DFT results

When ScRhZn<sub>4</sub> (F-43m, #216) is calculated with DFT-r2SCAN, the volume is 14.3 Å³/atom. In experiments on BaIrF6 (R-3), the volume is 14.38 Å³/atom (293 K, diffraction). When BaIrF<sub>6</sub> (barium hexafluoroiridate(IV)) (R-3m, #166) is calculated with DFT (LDA), the volume is 13.3 Å³/atom. In experiments on LiSn (P2/m), the volume is 20.53 Å³/atom (diffraction). We ran DFT-r2SCAN on LiSn (P2/m, #10) and found that its volume is 20.6 Å³/atom. When B<sub>3</sub>AlP<sub>3</sub>As (Amm2, #38) (at 3 GPa) is calculated with DFT-PBEsol, the volume is 13.9 Å³/atom. When quaternary Heusler MnCoNiSn is calculated with DFT-HSE06, the volume is 14.1 Å³/atom. We ran PET-OMAD-S (machine-learned potential) on stannite Cu<sub>2</sub>HgGeTe<sub>4</sub> and found that its volume is 28.2 Å³/atom. We ran DFT-r2SCAN on GePtS<sub>2</sub>Se<sub>2</sub> (Imm2, #44) and found that its volume is 21.5 Å³/atom. When GaPSiTe (P3m1, #156) is calculated with rev-vdW-DF2, the volume is 24.9 Å³/atom. When In<sub>4</sub>HgSeTe<sub>2</sub> (P2/m, #10) (at 4 GPa) is calculated with HSEsol, the volume is 25.2 Å³/atom. In the lab, Au5Sn (R32) shows a volume of 17.88 Å³/atom (diffraction). When zeta′-Au<sub>5</sub>Sn is calculated with r2SCAN+SOC, the volume is 18.2 Å³/atom. We ran DFT-PBEsol on La2AlCd (Cmmm) and found that its volume is 27.5 Å³/atom. When Fr<sub>2</sub>K<sub>2</sub>OBr<sub>2</sub> (I4/mmm, #139) is calculated with DFT-r2SCAN, the volume is 37.1 Å³/atom.